According to revPBE0, MoS2 (P-6m2) has a calculated Eg (direct) of 2.840 eV.
At the N12-SX level, ZnPtC4N4 (No. 132) shows a calculated Eg (direct) of 5.385 eV.
Measurements on unstrained CaO (NaCl structure, Fm-3m) find a smallest direct gap of 6.88 eV (2 K, at X). At the TASK level, calcium oxide ([110] axis strained uniaxially by +3%) shows a calculated Eg (direct) of 5.551 eV.
According to HSE06, WPtBaO6 (No. 149) has a calculated Eg (direct) of 3.335 eV.
At the LDA level, ZnMg5O6 (No. 164) shows a calculated Eg (direct) of 3.567 eV.
In the lab, MgTi2O5 (pseudobrookite, Cmcm) shows a band gap of 3.4 eV. At the HSE06 level, magnesium dititanate (No. 59) shows a calculated Eg (direct) of 4.928 eV.
Experimentally, Ga2.5As1.5Se1.5 (alloy, sphalerite, F-43m) has a band gap of 1.6 eV (conductivity and Hall vs temperature). According to HLE17, Ga5As3Se3 (Pmm2) has a calculated Eg (direct) of 0.680 eV.
According to HSE06, CdAg2GeSe2Te2 (No. 5) ([010] axis strained uniaxially by +1%) has a calculated Eg (direct) of 0.721 eV.
At the HSE06 level, Co2NbTaSi2 (No. 115) (remark: doubtful: the step to a band edge, which was taken from another method's bands, may not hold here) shows a calculated Eg (direct) of 2.025 eV.
According to HSE06+D3(BJ), GaInSSe (No. 160) has a calculated Eg (direct) of 1.446 eV and a harmonic mean of the directional hole effective masses of 0.313 m0.
At the GW (G₀W₀@PBEsol) level, hexagonal lithium phosphide (at a pressure of 3 GPa) shows a calculated Eg (direct) of 2.932 eV.
According to WC, Cd2AgCuBa2S5 (No. 8) ((001)-plane biaxial strain: +2.25%) has a calculated Eg (direct) of 0.895 eV.
According to HSE06, AgNaF6 (No. 166) (at a pressure of 1.5 GPa) (remark: doubtful: two programs disagree under PBEsol) has a calculated Eg (direct) of 3.582 eV.
According to revPBE0, kesterite-type CZTS ((001)-plane biaxial strain: -2.4%) has a calculated Eg (direct) of 2.039 eV.
According to DD-r2SCANH, CsBrF2 (No. 58) ((010)-plane biaxial strain: +1%) has a calculated Eg (direct) of 8.061 eV.
According to r2SCAN, In2Sc2AlN5 (R3m) (on the lattice of Y2Sc2AlN5) has a calculated Eg (direct) of 1.824 eV.
At the GW (G₀W₀@r2SCAN) level, Au4CsRbP2 (No. 119) shows a calculated Eg (direct) of 1.398 eV.
At the r2SCAN0 level, AgRbSe (No. 194) shows a calculated Eg (direct) of 1.963 eV.
At the r2SCAN+SOC level, ordered Cs0.5K2.5Bi (No. 156) (remark: doubtful: the gap is so narrow that the bands may be crossed or inverted) shows a calculated Eg (direct) of 0.043 eV.
At the LDA level, Ta2Ba3O8 (No. 166) shows a calculated Eg (direct) of 4.435 eV.
At the r2SCAN0 level, Ba6Se3TeS2 (C2/m) shows a calculated Eg (direct) of 3.556 eV.
At the optB88-vdW level, Zr2HfBa3O9 (No. 164) shows a calculated Eg (direct) of 3.592 eV.
According to OFR2, ZrHfGe2O8 (No. 65) has a calculated Eg (direct) of 1.587 eV.
At the PBEsol level, YHOSe (No. 11) shows a calculated Eg (direct) of 2.671 eV.
When ScVO4 (I41/amd) at ambient pressure is measured, the optical gap is 3.49 eV (77 K, lowest band of the luminescence excitation spectrum). According to HSE06, scandium vanadate (No. 13) (at a pressure of 3 GPa) has a calculated Eg (direct) of 3.576 eV.
According to DD-r2SCANH, AgHI2 (No. 140) has a calculated Eg (direct) of 2.676 eV.
At the MS1 level, BaAg2As4 (Fddd) (remark: doubtful: the gap is so narrow that the bands may be crossed or inverted) shows a calculated Eg (direct) of 0.534 eV.
At the PBEsol level, Zn4BeMgTe6 (No. 156) shows a calculated Eg (direct) of 1.472 eV.
According to LAK, Ga2ZnSiN4 (No. 121) has a calculated Eg (direct) of 3.417 eV.
In experiments on LiGaS2 (Pna21), the band gap is 4.15 eV. According to rev-vdW-DF2, lithium thiogallate (No. 122) has a calculated Eg (direct) of 2.750 eV.
According to LC-ωPBE+SOC, PtCl3I (No. 12) ((001)-plane biaxial strain: +2.4%) has a calculated Eg (direct) of 6.047 eV.
At the evGW0@r2SCAN level, GaCdAsSe (No. 160) shows a calculated Eg (direct) of 1.232 eV.